formula & symmetry & theory & V/N [Å³ per atom] & experiment \\
\hline
SrTeO$_4$ & Pbcn & r2SCAN & 15.4 & volume 15.40 Å³/atom (295 K, diffraction) \\
HfCo$_2$Ge & P6$_3$/mmc & r2SCAN & 14.2 & - \\
InBi$_3$S$_6$ & Ia$\bar{3}$ & r2SCAN+rVV10 & 26.4 & - \\
Bi$_2$O$_2$Se & I4/mmm & r2SCAN+rVV10 & 18.3 & volume 18.49 Å³/atom (diffraction) \\
Sn$_3$TiGe$_4$O$_{12}$ & R$\bar{3}$ & r2SCAN & 15.2 & - \\
Al$_2$In$_7$K$_7$S$_{16}$ & P1 & r2SCAN+rVV10 & 26.7 & - \\
Al$_9$Ni$_9$Ca & R3m & r2SCAN & 13.2 & - \\
W$_3$Cr$_2$O$_{12}$ & Pbcn & r2SCAN & 16.2 & - \\